formula  space group  case  observed  functional  remark  net spin moment [μB/atom]
cubic CoGe  Pm-3m  -  -  WC  -  0.35
triclinic CrKGe<sub>3</sub>O<sub>8</sub>  P-1  -  -  DFT (r2SCAN)  -  0.23
HfTi2VO8  Cmm2  -  -  DFT (PBE)  -  0.08
orthorhombic Pb<sub>2</sub>AsVO<sub>6</sub>  Pmm2  lattice parameters set to Pb<sub>2</sub>AsTaO<sub>6</sub> values  -  DFT (PBEsol)  -  0.02
TaVCN  Pmm2  -  -  rVV10  -  0.02
monoclinic Zn<sub>2</sub>CuO<sub>3</sub>  C2  -  -  DFT (PBE)  -  0.00
monoclinic VTiHf<sub>2</sub>O<sub>8</sub>  P2/m  shear strain of +1.5% between the [001] and [010] directions  -  DFT (PBE)  -  0.08
orthorhombic RuBaO<sub>3</sub>  Cmmm  lattice parameters set to SrRuO<sub>3</sub> values  unstrained RuBaO3 (3C cubic perovskite, Pm-3m): saturation moment per atom = 0.16 μB  DFT (PBE)  -  0.26
tetragonal CrZr<sub>4</sub>N<sub>5</sub>  I4/m  -  -  DFT (LDA)  -  0.27
monoclinic Cu<sub>2</sub>P<sub>2</sub>O<sub>7</sub>  C2  lattice parameters set to Cu<sub>2</sub>V<sub>2</sub>O<sub>7</sub> values  -  vdW-DF  doubtful: it relaxed to a cell whose proportions differ from the given one's by over 8%  0.00
trigonal FeCr<sub>5</sub>Se<sub>3</sub>Te<sub>3</sub>  P3m1  ε<sub>biax</sub> = -0.5% in the (0001) plane  -  DFT (r2SCAN)  -  1.78
FePdNi  Imm2  -1% uniaxial strain along [010]  -  DFT (LDA)  -  1.23
rhombohedral Mn<sub>3</sub>ISn<sub>2</sub>N  R3m  -  -  DFT (PBEsol)  -  0.72
rhombohedral Ni<sub>5</sub>Co<sub>12</sub>Eu<sub>2</sub>  R-3m  -  -  PBE+U  -  0.40
monoclinic Mo<sub>2</sub>GdRbO<sub>8</sub>  C2/c  -  -  PBE+U  -  0.58
cubic Co  Fm-3m  -  saturation moment per atom = 1.7 μB (fcc, bulk phase value)  DFT (r2SCAN)  -  1.84
monoclinic FeCrCl<sub>4</sub>  Cm  -  -  rev-vdW-DF2  -  1.31
cubic VH<sub>2</sub>  Fm-3m  lattice parameters set to TiH<sub>2</sub> values  -  DFT (r2SCAN)  -  0.57
tetragonal ordered FeSe<sub>0.5</sub>Te<sub>0.5</sub>  P4mm  -  -  DFT (LDA)  -  0.82
tetragonal Ni<sub>2</sub>CoFe<sub>2</sub>  I4mm  -  -  PW91  -  1.52
hexagonal Fe<sub>2</sub>SbTe  P-6m2  +1.6% [0001] uniaxial strain, lateral dimensions fixed  -  hybrid DFT (HSE06)  -  1.12
MnFeGe2  P21  +0.8% uniaxial strain along [100]  -  DFT (r2SCAN)  -  1.08
rhombohedral Co<sub>3</sub>TeO<sub>6</sub>  R3  -  -  hybrid DFT (HSE06)  not the ground state  0.90
monoclinic MnCdTe<sub>2</sub>  Cm  ε<sub>biax</sub> = -0.75% in the (001) plane  -  mBJ  -  0.00
monoclinic CrCuO<sub>2</sub>  C2/m  -  -  LAK  -  0.00
LaLuFe2O6  R32  -  -  DFT (r2SCAN)  -  0.86
cubic Ir<sub>20</sub>Cr<sub>3</sub>C<sub>6</sub>  Fm-3m  -  -  DFT (PBE)  -  0.19
hexagonal Pd<sub>3</sub>Mn<sub>3</sub>AsP<sub>2</sub>  P-6  -  -  DFT (PBEsol)  -  1.08
Heusler MnRh2Sn  Fm-3m  -  saturation moment per atom = 0.775 μB (Heusler, 5 K)  revPBE  -  1.20
chromite (Cr<sub>2</sub>FeO<sub>4</sub>)  -  -  saturation moment per atom = 0.12 μB (spinel)  HSE03  -  0.29
tetragonal MnBaSb<sub>2</sub>  I4/mmm  0.5 GPa  -  DFT (PBE)  -  0.00
tetragonal Mn<sub>6</sub>SiSnC<sub>2</sub>  P4/mmm  lattice parameters set to Mn<sub>6</sub>GaSnC<sub>2</sub> values  -  LDA (VWN)  -  0.56